DFT results

PBE+U gives trigonal BGdO5Si [P3121] a largest spin moment on one atom of 6.840 μB.
r2SCAN+rVV10 predicts that NiPS3 [C2/m] (+0.75% biaxial strain in the (001) plane) has a largest spin moment on one atom of 1.418 μB. As measured, unstrained NiPS3 (C2/m) has an ordered moment of 1.05 μB (for Ni, by neutron diffraction).
GGA-PBE predicts that rhombohedral BiO6Sc2Ti [R3] (lattice parameters set to TiBiFe2O6 values) has a largest spin moment on one atom of 0.166 μB.
revPBE predicts that alpha-FeO4S (spins antiparallel between neighbouring (110) planes) has a largest spin moment on one atom of 3.639 μB. Experimentally, FeO4S (orthorhombic, Cmcm) has an ordered moment of 4.1 μB (for Fe, 4.2 K).
GGA-PBEsol gives cubic Fe [Fm-3m] (remark: doubtful) a largest spin moment on one atom of 0.420 μB and an energy relative to the bcc structure of 57.66 meV/atom. Experimentally, Fe (γ (fcc)) has an ordered moment of 0.7 μB (for Fe, precipitates in fcc copper, 1.5-4.6 K, neutron diffraction).
GGA-PBEsol predicts that orthorhombic BiFeI [Pmn21] has a largest spin moment on one atom of 1.849 μB.
PBE+U gives orthorhombic KMnO2Tl [Ama2] a largest spin moment on one atom of 4.460 μB.
PBE+U gives rhombohedral Co2KO3 [R-3m] a largest spin moment on one atom of 1.340 μB.